* intermetallic Ag3CeBi2 [P-3m1]: DFT (PBEsol) (remark: without LO-TO splitting) highest Γ-point phonon frequency 131 cm⁻¹
* LaSc2NO2 [P-3m1]: DFT (PBEsol) bulk modulus B0 177 GPa
* Hf4ZrS9Te [P3m1]: rVV10 formation energy -1.60 eV atom⁻¹
* Sb4AlNAs4 [I-4], uniaxial strain ε = -1% along [110]: HSE06 hybrid DFT strain energy Es 0.310 meV/atom, tension-positive uniaxial stress -0.404 GPa
* La3InCu4O8 [R-3m]: PET-OMAD-S (machine-learned potential) average volume per atom 16.7 Å³/atom
* Rb2Na2MgZn3As4 [Fmm2]: DFT-LDA calculated smallest direct gap 0.306 eV
* VPd2Ag [Fmmm]: DFT (PBEsol) density 10.54 g/cc, ⟨dNN⟩ 2.736 angstrom, unit cell dimension a 5.530 angstrom, cell parameter along the b axis 5.534 angstrom, unit-cell edge length c 7.654 angstrom, average of the 12 shortest interatomic distances from the Ag site 2.746 angstrom
* Sn2GePb5 [R3m]: HSE06 hybrid DFT calculated bandgap 0.00 eV
* TaNb3V4Al4 [Pmm2], -0.5% biaxial strain in the (001) plane: WC calculated bandgap 0.00 eV
* In3P2Sb [I-4m2]: r2SCAN meta-GGA (remark: without LO-TO splitting) highest Γ-point phonon frequency 306 cm⁻¹ [experimental value: In3P2Sb (alloy, F-43m): highest zone-centre phonon = 295 cm⁻¹ (film, room-temperature Raman scattering)]
* cadmium zinc indium oxide (CdZnIn4O8) [R3m]: optPBE-vdW average volume per atom 13.9 Å³/atom
* cubic MgO2, biaxially strained by -3% in the (001) plane: r2SCAN meta-GGA (remark: without LO-TO splitting) highest Γ-point phonon frequency 932 cm⁻¹